With HSE06 hybrid DFT, we obtain for Ag₂GeTe₃ (#36) a calculated Eg^dir of 0.72 eV.

In experiments on Hg3Te2Cl2 (I213), the smallest direct gap is 2.82 eV (295 K, absorption edge). With HSE06 hybrid DFT, we obtain for Hg₃Te₂Cl₂ (#199) a calculated Eg^dir of 2.90 eV.

With HSE06 hybrid DFT, we obtain for double perovskite Sr₂CaUO₆ a calculated Eg^dir of 4.17 eV.

With HSE06 hybrid DFT, we obtain for Lu(SeO₃)F (#11) a calculated Eg^dir of 5.50 eV.

Calculations on Li₂MgGe₅ (#122) with HSE06 hybrid DFT yield a calculated Eg^dir of 1.32 eV.

Calculations on CaCdB₂O₅ (#1) with r²SCANh yield a calculated Eg^dir of 4.73 eV and a mass density of 4.07 g/cm3.

Calculations on Zn3Mn2F12 (C2/m) with r²SCAN+U+rVV10 yield a calculated Eg^dir of 2.14 eV.

Measurements on Cs3Sb (alloy, Fd-3m) find a band gap of 1.6 eV (300 K). Measurements on Cs3Sb (phase not stated) find a density of 4.54 g/cm³ (X-ray density). With HSE06+D3, we obtain for Cs₃Sb (#194) a calculated Eg^dir of 0.44 eV, a mass density of 4.75 g/cm3 and a formation energy ΔEcp relative to the most competing phases of 87 meV/atom.

With GGA-PBEsol, we obtain for K2CdZnF6 (Fm-3m) a calculated Eg^dir of 3.20 eV.

Calculations on PdF₄ (#43) with HSE06 hybrid DFT yield a calculated Eg^dir of 2.98 eV.

With HSE06 hybrid DFT, we obtain for LiGaSiO4 (C2221) a calculated Eg^dir of 6.13 eV.

With HSE06 hybrid DFT, we obtain for Li2CaTe2 (P-3m1) a calculated Eg^dir of 3.92 eV.

With HSE06 hybrid DFT, we obtain for Cs₃TlF₆ (#167) a calculated Eg^dir of 5.78 eV.

Calculations on Dy₄O₄(BO₃)Cl (#14) with r²SCAN+rVV10 (remark: 4f levels left out) yield a calculated Eg^dir of 5.33 eV.

With GGA-PBE, we obtain for CsFeF₃ (#194) a calculated Eg^dir of 0.27 eV.

Calculations on KCo₂O₃ (#9) with r²SCAN+U+rVV10 yield a calculated Eg^dir of 1.51 eV.

Calculations on LiNbO3-type MgSnO₃ with HSE06 hybrid DFT yield a calculated Eg^dir of 4.26 eV.

With HSE06 hybrid DFT, we obtain for BaSnP₂S₆ (#4) a calculated Eg^dir of 3.37 eV.

Calculations on (NH₄)₂(I₂)I₂ (#12) with r²SCAN+rVV10 yield a calculated Eg^dir of 2.04 eV.

Calculations on Rb2CuP3S9 (P-1) with HSEsol yield a calculated Eg^dir of 3.28 eV, a mass density of 2.45 g/cm3 and a formation energy ΔEcp relative to the most competing phases of -20 meV/atom.

Calculations on NaLi₃(NH₂)₄ (#82) with HSE06 hybrid DFT yield a calculated Eg^dir of 4.26 eV, a mass density of 1.23 g/cm3 and a formation energy ΔEcp relative to the most competing phases of -1 meV/atom.

With r²SCAN+D4, we obtain for CuAuBr₄ (#5) a calculated Eg^dir of 0.17 eV.

Calculations on Pr₃CBr₅ (#2) with HSE06 hybrid DFT (remark: 4f levels left out) yield a calculated Eg^dir of 0.93 eV.

With HSE06 hybrid DFT, we obtain for HeAlF₃ (#221) a calculated Eg^dir of 12.07 eV.

Calculations on RbBF4 (F-43m) with HSE06 hybrid DFT yield a calculated Eg^dir of 9.34 eV.

With HSE06 hybrid DFT, we obtain for wurtzite MnO a calculated Eg^dir of 1.99 eV.

Calculations on Cu₂GeTe₂Se (#9) with HSE06 hybrid DFT yield a calculated Eg^dir of 0.29 eV.

With HSE06 hybrid DFT, we obtain for Cs₂HgPt₂Se₄ (#69) a calculated Eg^dir of 1.63 eV.

Calculations on PbSnSe2 (Pmc21) with HSE06 hybrid DFT yield a calculated Eg^dir of 1.31 eV.

With HSE06 hybrid DFT, we obtain for ZrI₃ (#155) a calculated Eg^dir of 1.40 eV.

With HSE06 hybrid DFT, we obtain for NaAs₂F₇ (#58) a calculated Eg^dir of 6.65 eV.

With HSE06 hybrid DFT, we obtain for LuCu₃Se₃ (#148) a calculated Eg^dir of 1.98 eV.